PBEsol predicts that RaSr2PdO5 [Immm] ([010] axis strained uniaxially by +0.8%) has a DOS within ~0.2 eV of EF of 0.416 states/eV per atom, a total energy per atom referenced to zero strain of 0.429 meV atom⁻¹ and an axial stress under uniaxial loading (tensile positive) of 1.292 GPa.
r2SCAN predicts that In6N5As [P31m] has an a of 6.354 angstrom, a lattice parameter c of 5.936 angstrom, a density of 6.671 g cm⁻³, an avg. NN distance rNN of 2.201 angstrom, a minimum distance from As to its nearest neighbors of 2.564 angstrom and a longest As bond length in the first coordination shell of 2.608 angstrom.
MACE-MPA-0 (machine-learned potential) predicts that Na2IrF6 [P-31m] (+0.5% biaxial strain in the (0001) plane) has a mean atomic volume of 14.3 Å^3/atom.
SCAN+rVV10 gives a sheet of GeBiSbTe4 (remark: doubtful) a conduction band minimum below the vacuum level of 4.88 eV.
PBEsol predicts that MgAg2SiTeSe3 [Cc] has a mean atomic volume of 26.2 Å^3/atom.
PBEsol gives Sc2GeO5 [C2/c] a mean atomic volume of 12.6 Å^3/atom. As measured, it has a volume of 12.69 Å³/atom (diffraction).
r2SCAN gives CsAlTe2 [Immm] (external pressure of 2 GPa) a computed direct band gap of 2.232 eV.
r2SCAN predicts that CoNi3Cu2 [P3m1] (+2.4% uniaxial deformation along [11-20], cell otherwise fixed) has a DOS within ~0.2 eV of EF of 0.883 states/eV per atom, a DOS spin polarization near EF of -65.59 % and a maximum local spin moment of 1.939 μB.
PBEsol gives TiCrPd4 [C2/m] (remark: not the ground state) a compression modulus of 179 GPa.
PBEsol predicts that ordered Ta0.25Nb0.75N [Cm] has a DOS within ~0.4 eV of EF of 0.209 states/eV per atom and a ΔE relative to the Pmm2 configuration of -0.274 meV atom⁻¹.
evGW@r2SCAN gives ZnScAlSe2Te2 [C2] a computed VBM–CBM gap of 2.51 eV.
PBEsol predicts that Ag8Ge [I4/mmm] has a mean atomic volume of 16.7 Å^3/atom.
N12 predicts that Hf2Ni3Si4 [P-3m1] has a reflectance R at λ = 589 nm of 54.41 %, a 589 nm refractive index of 4.016, an imaginary part of the refractive index at 589 nm of 3.174, a 193 nm refractive index of 1.416 and an imaginary part of the refractive index at 193 nm of 2.634.
r2SCAN predicts that BaSrPt2Pb6 [Amm2] has a DOS within ~0.2 eV of EF of 0.409 states/eV per atom.
r2SCAN gives MgHg2Be2S5 [I-4m2] (in the unit cell of MgHg2Be2Se5) a computed direct band gap of 1.337 eV.
HISS predicts that GaB4NP4 [R3m] has a computed VBM–CBM gap of 0.00 eV.
EAM (force field) predicts that Au4Ni [I4/mmm] has a lowest zone-center optical phonon frequency (negative if imaginary) of 52.93 cm^-1.
r2SCAN predicts that FeGaO3 [P63/mmc] (spin-parallel state) has a mean atomic volume of 10.5 Å^3/atom.
DSH gives GeC [P3m1] (in the unit cell of SiC) a computed direct band gap of 4.762 eV.
LDA gives Pt6GaSn [Fm-3m] (external pressure of 12 GPa) a DOS within ~0.2 eV of EF of 0.467 states/eV per atom.
r2SCAN gives Al2CS [R-3m] a formation energy from the elements of -0.53 eV/atom.
HSE06 gives VBSbO [P4/nmm] (in the unit cell of VBAsO) a net magnetic moment μ of 0.63 μB per atom.
r2SCAN gives an ultrathin sheet of CdBr2 a lowest zone-center optical phonon frequency (negative if imaginary) of 75.30 cm^-1.
EAM (force field) predicts that TaPd2Ni [I4/mmm] (remark: doubtful: it relaxed to a cell whose proportions differ from the given one's by over 8%) has a mean atomic volume of 14.7 Å^3/atom.
PBE0@PBE gives In6WO12 [R-3] ([1-100]–[0001] shear strain: +3.6%) a computed VBM–CBM gap of 4.29 eV.
HSE06 predicts that RbAlBiH [P3m1] has a CBM effective mass of 0.08 m0.
PET-OMat-S (machine-learned potential) gives Mn5PtNi2 [I4/mmm] a single-crystal elastic constant C44 of 110.4 GPa, a Poisson's ratio (Hill) of 0.287, a longitudinal acoustic velocity (polycrystalline average) of 5.302 km s⁻¹, a shear sound speed (polycrystalline) of 2.899 km s⁻¹ and a Debye temperature from elastic constants of 416.0 K.
PBEsol gives SnZn7S7Se [P3m1] a mean atomic volume of 20.7 Å^3/atom.
PET-MAD-S 1.6 (machine-learned potential) predicts that Cd4IrAuIn2 [P-6m2] (remark: without LO-TO splitting) has a highest optical phonon frequency at Γ of 172 cm^-1.
HISS gives Nb2PdTe4 [C2/m] a DOS within ~0.2 eV of EF of 0.352 states/eV per atom.
AK13 gives InScAl2N4 [P3m1] an average high-frequency dielectric constant of 5.165 and a long-wavelength refractive index n∞ averaged over polarisation directions of 2.273.
HSE06+D3 gives CS2 [P42/mnm] a lowest zone-center optical phonon frequency (negative if imaginary) of 36.38 cm^-1.